Simulation summary

compound, space group, system, theory, remark, result, expt.
GaNiRuSc, #216, at the lattice parameters of ScRuNiAl, r²SCAN, -, net spin moment 0.00 μ_B/atom, -
cubic BaF2, -, biaxially strained by +0.8% in the (110) plane, GGA-PBEsol, -, mean atomic volume 19.7 Å³/atom, unstrained BaF2 (Fm-3m): volume = 19.86 Å³/atom (diffraction)
PdPt2Rh, #123, -, PET-OMat-S (machine-learned potential), -, formation energy -0.04 eV per atom, -
InCdRbCl6, #149, -, GGA-PBEsol, -, compression modulus 16 GPa, -
WScN3, #40, -, DD-RSH-CAM, -, theoretical E_g 2.42 eV, -
Zr3S5Se, #146, -, HSE06+D3(BJ), -, theoretical E_g 1.23 eV, -
SnAg2Ca, #123, -, PET-OMat-S (machine-learned potential), -, polycrystalline shear modulus in the Voigt-Reuss-Hill approximation 23.61 GPa; Young's modulus E in the Hill approximation 61.47 GPa; single-crystal elastic constant C11 74.37 GPa; single-crystal elastic constant C12 40.07 GPa; single-crystal elastic constant C13 34.07 GPa; single-crystal elastic constant C33 102.4 GPa, -
AlZnTi, #187, -, HSE, -, theoretical E_g 0.00 eV, -
Na2K4AsP, #187, -, HSE, -, ρ_calc 2.027 g/cm³; average distance from each atom to its closest neighbor 3.240 Å; lattice constant a 5.278 Å; length of lattice vector c 10.47 Å; average distance from the P site to its 3 nearest neighbors 3.047 Å, -
Ga4P3Bi, R3m, -, PET-OMAD-S (machine-learned potential), without LO-TO splitting, maximum zone-center phonon frequency (no LO-TO splitting) 358 cm⁻¹, -
Al4Ti2Sc, #139, -, HSE, -, theoretical E_g 0.00 eV, -
WVCN, #156, +1.6% strain applied along the [11-20] axis, r²SCAN, -, lattice constant a 2.840 Å; length of lattice vector c 5.478 Å; ρ_calc 11.20 g/cm³; average distance from each atom to its closest neighbor 2.124 Å; shortest N–neighbor distance in the first coordination shell 2.129 Å; maximum first-shell bond length around nitrogen 2.163 Å, -